Computed values

ordered Sn₀.₁₈₇₅Ge₀.₆₈₇₅Si₀.₁₂₅ in P3m1, no. 156; PBE0 (remark: doubtful); calculated largest Eg near the Fermi energy 0.565 eV; calculated energy gap between occupied and unoccupied states 0.565 eV
KCrS2O8 in P-3; HSE06; calculated largest Eg near the Fermi energy 5.059 eV; calculated energy gap between occupied and unoccupied states 5.059 eV; max. atomic spin moment ms 2.602 Bohr magnetons
BaMnO₃ in R3m, no. 160, substitutional S on the O site (site 3 of 3), 1 out of 18; PBEsol; calculated largest Eg near the Fermi energy 0.959 eV; calculated energy gap between occupied and unoccupied states 0.959 eV
thortveitite-type In2Ge2O7 in C2/m, W substituting for In, 1 in 6; PBEsol (remark: doubtful: the moment doesn't fit the electron count, so bands are partly filled on this k-mesh); calculated largest Eg near the Fermi energy 1.929 eV; calculated energy gap between occupied and unoccupied states 0.000 eV; vs expt.: undoped In2Ge2O7 (C2/m): band gap 4.43 eV
BaSb₂B₂O₇ in R32, no. 155, substitutional Zn on the B site, 1 out of 6; r2SCAN (remark: doubtful: a missing or small moment may come from starting with too little spin, or none); calculated largest Eg near the Fermi energy 2.637 eV; calculated energy gap between occupied and unoccupied states 0.000 eV
Li₂In₂STe₃ in C2, no. 5; GW (G₀W₀@r²SCAN); calculated largest Eg near the Fermi energy 2.456 eV; calculated energy gap between occupied and unoccupied states 2.456 eV
majindeite (Mg₂Mo₃O₈), substitutional Fe on the Mg site (4-fold site), 1 out of 4; r2SCAN (remark: doubtful: this method may have relaxed the cell to another structure than the given one); calculated largest Eg near the Fermi energy 0.405 eV; calculated energy gap between occupied and unoccupied states 0.000 eV
NaBa₂Ni₃O₆ in Fmmm, no. 69, neutral Ba vacancy (8-fold site), periodic cell with 24 atoms; HSE06 (remark: doubtful: the cells may be in different spin or electronic states, so their differences needn't come from the stated change); calculated largest Eg near the Fermi energy 0.598 eV; calculated energy gap between occupied and unoccupied states 0.570 eV; max. atomic spin moment ms 0.776 Bohr magnetons
Ta₂W₂MoS₁₀, neutral Ta antisite on the W site (site 1 of 2) in a sheet, periodic cell with 30 atoms; PBEsol; calculated largest Eg near the Fermi energy 1.401 eV; calculated energy gap between occupied and unoccupied states 0.000 eV
Cs₂LiSb in Cmcm, no. 63, substitutional Ge on the Sb site, 1 out of 8; DD-r²SCANH; calculated largest Eg near the Fermi energy 1.410 eV; calculated energy gap between occupied and unoccupied states 1.410 eV; total magnetic moment per cell 1 Bohr magnetons; max. atomic spin moment ms 0.250 Bohr magnetons
Ba₂LaFeO₆ in Fm-3m, no. 225, substitutional Sc on the La site, 1 out of 4; HSE06; calculated largest Eg near the Fermi energy 1.210 eV; calculated energy gap between occupied and unoccupied states 1.210 eV; total magnetic moment per cell 12 Bohr magnetons; max. atomic spin moment ms 2.907 Bohr magnetons
Te in P3121, Cu substituting for Te, 1 in 27; HSE06; calculated largest Eg near the Fermi energy 0.303 eV; calculated energy gap between occupied and unoccupied states 0.000 eV; vs expt.: undoped Te (P3121): band gap 0.32 eV (300 K, direct)
Sc5AgSe8 in I-4m2, Al substituting for Sc (4-fold site), 1 in 10; B1WC; calculated largest Eg near the Fermi energy 1.657 eV; calculated energy gap between occupied and unoccupied states 1.657 eV
RuGa2 in Fddd; r²SCAN+rVV10; calculated largest Eg near the Fermi energy 0.278 eV; calculated energy gap between occupied and unoccupied states 0.278 eV; vs expt.: band gap 0.42 eV (thermal gap)
Sr₃SiO in Pnma, no. 62; r²SCAN0; calculated largest Eg near the Fermi energy 1.501 eV; calculated energy gap between occupied and unoccupied states 1.501 eV; vs expt.: band gap 0.84 eV (powder, diffuse reflectance)
InAl₅PAs₅ in P3m1, no. 156, substitutional Sn on the In site, 1 out of 4; r²SCANh (remark: doubtful); calculated largest Eg near the Fermi energy 0.952 eV; total magnetic moment per cell 0.500 Bohr magnetons; max. atomic spin moment ms 0.084 Bohr magnetons
Al₄TiGeO₁₀ in Amm2, no. 38, neutral O vacancy (next to 3 Al and 1 Ti), periodic cell with 48 atoms; r²SCAN+D3(BJ); calculated largest Eg near the Fermi energy 2.727 eV; calculated energy gap between occupied and unoccupied states 0.917 eV
Ga₂SSe₂ in I4₁md, no. 109, neutral S self-interstitial, periodic cell with 50 atoms; DD-RSH-CAM; calculated largest Eg near the Fermi energy 3.510 eV; calculated energy gap between occupied and unoccupied states 3.510 eV
ordered GaP₀.₅As₀.₅ in Pmc2₁, no. 26; DSH; calculated largest Eg near the Fermi energy 2.042 eV; calculated energy gap between occupied and unoccupied states 2.042 eV; vs expt.: GaP0.5As0.5 (alloy, F-43m): band gap 2.0 eV (300 K)
M'-YTaO₄ in P2/c, no. 13, substitutional Rh on the Y site, 1 out of 4; HSE06; calculated largest Eg near the Fermi energy 3.581 eV; calculated energy gap between occupied and unoccupied states 3.581 eV; vs expt.: YTaO4 (P2/c): optical gap 5.1 eV (at an unstated temperature, from absorption and luminescence, on a powder)
Ga₄Al₄N₇P in Cm, no. 8, neutral Ga vacancy (site 2 of 4), periodic cell with 32 atoms; HSE12 (remark: doubtful: the moment doesn't fit the electron count, so bands are partly filled on this k-mesh); calculated largest Eg near the Fermi energy 0.624 eV; calculated energy gap between occupied and unoccupied states 0.000 eV; total magnetic moment per cell 2 Bohr magnetons; max. atomic spin moment ms 0.475 Bohr magnetons
kesterite Cu₂ZnSnS₄, substitutional Mo on the Sn site, 1 out of 5; N12-SX; calculated largest Eg near the Fermi energy 1.483 eV; calculated energy gap between occupied and unoccupied states 1.483 eV; total magnetic moment per cell 2 Bohr magnetons; max. atomic spin moment ms 1.522 Bohr magnetons
CuAu-type CuInS₂, substitutional Ta on the In site, 1 out of 8; HSE06; calculated largest Eg near the Fermi energy 1.163 eV; calculated energy gap between occupied and unoccupied states 0.425 eV; vs expt.: undoped CuInS2 (chalcopyrite, I-42d): band gap 1.5 eV (298 K)
MgCd₆S₃Te₄ in R3m, no. 160, neutral Cd vacancy (site 3 of 6), periodic cell with 42 atoms; HSE06 (remark: doubtful: the moment doesn't fit the electron count, so bands are partly filled on this k-mesh); calculated largest Eg near the Fermi energy 0.446 eV; calculated energy gap between occupied and unoccupied states 0.000 eV; total magnetic moment per cell 1 Bohr magnetons; max. atomic spin moment ms 0.145 Bohr magnetons